Simulation summary

When omega-Mo is calculated with PBEsol (remark: doubtful: it includes the strain energy of another functional's geometry), the energy relative to bcc is 420.5 meV atom⁻¹.

We ran r²SCAN on CdHgSSe (R3m) (-4.5% biaxial strain in the (0001) plane) and found that its calculated band gap is 0.15 eV.

When Mn2FeCo (P4mm) (+1.5% biaxial strain in the (110) plane) is calculated with PW91, the magnetic moment per atom is 1.70 μ_B/atom.

We ran PBE on TaNb2WCo8 (R3m) (spins alternating (11-20) planes) and found that its cell volume per atom is 12.5 Å³ per atom.

We ran PBEsol on Fe3Cu5 (P4mm) and found that its cell volume per atom is 11.3 Å³ per atom.

We ran PBEsol on LiAsF6 (R-3) (remark: doubtful) and found that its cell volume per atom is 12.0 Å³ per atom.

We ran PBEsol on HfVS4 (P-6m2) (spins ferromagnetic) and found that its magnetic moment per atom is 0.12 μ_B/atom.

When Mg3Na2P2S (P4/mmm) is calculated with SevenNet-0 (machine-learned potential) (remark: without LO-TO splitting), the maximum zone-center phonon frequency (no LO-TO splitting) is 378 1/cm.

We ran Stillinger-Weber (force field) on Cd2HgS3 (Imm2) (-0.75% biaxial strain in the (001) plane) and found that its minimum optical phonon frequency ω_min at the Γ point (imaginary modes negative) is 85.79 1/cm.

When W2F5 (Imma) is calculated with PBE (remark: doubtful: the cells may be in different spin or electronic states, so their differences needn't come from the stated change), the volumetric mass density is 5.994 g/cm^3, the average nearest-neighbor distance is 1.993 Å, the lattice constant a is 7.894 Å, the b-axis lattice constant is 8.059 Å, the unit cell dimension c is 8.060 Å and the mean distance between the W site and its first-shell neighbors is 2.007 Å.

We ran PBE on Rb5CuSe3 (P-62m) (+3% biaxial strain in the (11-20) plane, other dimensions held) and found that its E_strain is 5.269 meV atom⁻¹ and its avg. in-plane stress (+ = tension) is 0.646 GPa.

When CsGaRe2O6 (P4/mmm) (+2.25% shear strain between [100] and [001]) is calculated with PBEsol, the average nearest-neighbor distance is 1.985 Å, the minimum first-shell distance around O is 1.869 Å and the maximum distance from O to its first-shell neighbors is 2.104 Å.

When cubic CsCaBr3 is calculated with HSE06, the calculated Eg^dir is 5.874 eV.

We ran r²SCAN on Pb2ZrSnO6 (Fm-3m) and found that its CBM effective mass is 0.30 m_0.

When PbBi6S10 (R-3m) is calculated with PBE+D3(BJ), the calculated Eg^dir is 0.565 eV.

We ran PBE on CdHgTe2 (P-6m2) (started as Amm2) and found that its volumetric mass density is 6.540 g/cm^3, its average nearest-neighbor distance is 2.832 Å, its lattice constant a is 4.905 Å, its unit cell dimension c is 6.925 Å and its shortest interatomic distance involving Hg is 2.832 Å.

We ran r²SCAN on MgGeO3 (R32) and found that its CBM effective mass is 0.33 m_0.

We ran PBE on KScO2 (R-3m) (+1.6% biaxial strain in the (0001) plane, other dimensions held) (remark: without LO-TO splitting) and found that its maximum zone-center phonon frequency (no LO-TO splitting) is 490 1/cm.

We ran r2SCAN+rVV10 on CrMo3O12 (Pm) and found that its cell volume per atom is 12.1 Å³ per atom.

When GeCr3MnO7 (P63) is calculated with PBE+U, the highest spin moment of any atom is 4.450 Bohr magnetons.

When GaAlAsSb (P3m1) (-2% biaxial strain in the (0001) plane) is calculated with PBE+D4, the harmonic average of the effective mass of holes over crystal directions is 0.143 m_0, the E_strain is 9.695 meV atom⁻¹ and the avg. in-plane stress (+ = tension) is -3.068 GPa.

We ran HSE06@PBE on MgZn2S2Se (P3m1) (-3% biaxial strain in the (0001) plane) and found that its calculated Eg^dir is 2.588 eV.

We ran PBEsol on RuPd3 (P-6m2) (at 2 GPa) and found that its calculated band gap is 0.00 eV.

We ran HSE06 on monoclinic LiBO2 and found that its calculated band gap is 7.45 eV. Measurements on it find an optical gap of 7.56 eV (vacuum-UV transmission cutoff).